First-principles data

| Crystal | Space group | System | Method | Remark | Result | lab value |
|---|---|---|---|---|---|---|
| orthorhombic BaCaSi4 | C2221, #20 | - | SCAN | doubtful: it includes the strain energy of another functional's geometry | formation energy -0.4 eV/atom | - |
| tetragonal SrMoF6 | I4/m, #87 | [110] axis strained uniaxially by +2% | r²SCAN | doubtful: the cells may differ in a second way, such as a distortion that only some of them made, so their differences needn't come from the stated change | energy relative to the unstrained cell -15.18 meV/atom | - |
| ZnHgS2 | P-4m2 | - | HSE | - | theoretical band gap 1.4 eV | - |
| tetragonal Cd2AsI | I-42d, #122 | - | PBEsol+D3 | - | elastic constant C33 57.58 GPa; elastic constant C44 12.29 GPa; Poisson's ratio (Hill average) 0.408; longitudinal speed of sound in a polycrystal 3.159 km/s; transverse speed of sound in a polycrystal 1.246 km/s; elastic Debye temperature 133.5 K | - |
| monoclinic HfNbTa2C4 | P2/m, #10 | - | PBEsol+DMFT | - | largest lasting moment of a d shell in the paramagnet 0.045 μB; largest instantaneous moment of a d shell 1.657 μB; mass enhancement of the quasiparticles 1.022 | - |
| Li5HF4 | R-3m | - | r²SCAN | - | electron effective mass 0.72 m_e | - |
| monoclinic SnCSi3 | Cm, #8 | - | PET-OMAD-S (machine-learned potential) | - | bulk modulus 99 GPa | - |
| AuIn2 | Fm-3m | -0.5% biaxial strain in the (110) plane | r²SCAN | - | density 9.992 g/cm³; mean distance to the nearest neighbour 2.840 Å; shortest distance from In to its first shell of neighbours 2.840 Å; longest distance from In to its first shell of neighbours 2.850 Å; strain normal to the (110) plane 0.768 % | unstrained AuIn2 (Fm-3m): density 10.3 g/cm³ |
| Sc4PAsBi2 | P2/m | - | rev-vdW-DF2 | - | volume 23 Å³/atom | - |
| monoclinic Cu2AgNi3O6 | C2/m, #12 | - | GGA-PBEsol | - | theoretical band gap 0.0 eV | - |
| monoclinic scandium vanadate | P2/c, #13 | - | GGA-PBEsol | - | formation energy -2.9 eV/atom | - |
| hexagonal YPd2Al3 | P6/mmm, #191 | (10-10) in-plane biaxial strain of -1.5% | GGA-PBEsol | without LO-TO splitting | highest zone-center phonon 472 cm-1 | - |
| PbSnSSe | R3m | +2.4% biaxial strain in the (0001) plane, other dimensions held | PBE0-1/3 | doubtful: the cells may differ in a second way, such as a distortion that only some of them made, so their differences needn't come from the stated change | theoretical smallest direct gap 1.613 eV | - |
| tetragonal dicobalt boride | I4/mcm, #140 | (001) in-plane biaxial strain of +0.8% | HSE | - | theoretical band gap 0.0 eV | unstrained Co2B (I4/mcm): band gap 0 eV (a metal, no gap) |
| orthorhombic CaCdSn2O6 | Imm2, #44 | - | GGA-PBEsol | - | shear modulus (Hill average) 71.80 GPa; Young's modulus (Hill average) 188.2 GPa; Poisson's ratio (Hill average) 0.310; longitudinal speed of sound in a polycrystal 6.337 km/s; transverse speed of sound in a polycrystal 3.323 km/s | - |
| 3R-silver indium oxide | - | [11-20] axis strained uniaxially by +2% | r2SCANh | - | theoretical smallest direct gap 2.366 eV | unstrained AgInO2 (3-layer polytype, R-3m): smallest direct gap 3.0 eV (powder, diffuse reflectance) |